Benchmark for LaAl2Ge2 (P-3m1)

Lattice constant c. Calculations give 7.06 Å with DFT (r2SCAN), 7.012 Å with DFT-PBE and 6.935 Å with DFT-PBEsol. In the lab it is 7.013 Å (powder, X-ray diffraction).

Volume. Calculations give 22.86 Å³/atom with SevenNet-0 (machine-learned potential), 22.51 Å³/atom with TPSS, 23.04 Å³/atom with rev-vdW-DF2, 22.39 Å³/atom with vdW-DF-C09, 22.42 Å³/atom with PET-MAD-S 1.6 (machine-learned potential), 22.28 Å³/atom with r2SCAN+rVV10, 22.49 Å³/atom with DFT (r2SCAN), 22 Å³/atom with DFT-PBEsol, 21.48 Å³/atom with DFT (LDA), 22.76 Å³/atom with PET-OMat-S (machine-learned potential), 22.83 Å³/atom with SevenNet-l3i5 (machine-learned potential), 23.02 Å³/atom with DFT-PBE, 22.41 Å³/atom with hybrid DFT (HSE06) and 21.98 Å³/atom with AM05. Measurements give 22.43 Å³/atom (diffraction).

Lattice constant a. Calculations give 4.28 Å with DFT-PBEsol, 4.288 Å with DFT (r2SCAN) and 4.337 Å with DFT-PBE. Experiment gives 4.297 Å (powder, X-ray diffraction).

Band gap. Calculations give 0.00 eV with DFT-PBE, 0.00 eV with TPSS, 0.00 eV with hybrid DFT (HSE06), 0.00 eV with PBE+SOC, 0.00 eV with WC, 0.00 eV with revTPSS, 0.00 eV with DFT (LDA), 0.00 eV with DFT (r2SCAN), 0.00 eV with MS2, 0.00 eV with rSCAN, 0.00 eV with SOGGA, 0.00 eV with RPBE, 0.00 eV with PBE+D3(BJ) and 0.00 eV with DFT-PBEsol. In the lab it is 0 eV (a metal, no gap).

Debye temperature. Calculations give 325 K with r2SCAN+rVV10, from the elastic constants and 328 K with DFT (r2SCAN). Experiment gives 306 K (calorimetric, Cp/T against T² fit below about 8 K).